Compound, Symmetry, Theory, Remark, Result, measured
rhombohedral bismuth iron oxide, -, DFT-LDA, -, Fe spin magnetic moment ms 3.18 μ_B, "ordered moment = 3.75 μB (R3c, for Fe)"
rock-salt strontium monoselenide, -, r2SCAN+D4, -, zone-center transverse-optic mode frequency ωTO 138 cm⁻¹, zone-centre TO phonon = 141 cm⁻¹
PbBi2S4, Pnma, DFT (PBEsol), -, mean atomic volume 24.4 A^3/atom, volume = 25.03 Å³/atom (diffraction)
L12 Fe3Pt, Pm-3m, r2SCAN+D4, -, mean atomic volume 13.0 A^3/atom, volume = 14.49 Å³/atom (diffraction)
strontium dioxide (SrO2), I4/mmm, LAK, -, heat of formation -2.10 eV atom⁻¹, "formation enthalpy = -633.6 kJ/mol, or -2.189 eV/atom (298 K, Kubaschewski thermochemical tables)"
θ-Fe4Al13, -, BLYP, -, mean atomic volume 14.8 A^3/atom, -
Mn7SiO12, I41/acd, RPBE, in its own antiferromagnetic order, net spin moment 0.00 μB per atom, -
tephroite (dimanganese silicate), -, revPBE, -, single-crystal elastic constant C33 213 GPa; single-crystal elastic constant C44 34.9 GPa; single-crystal elastic constant C66 17.5 GPa, -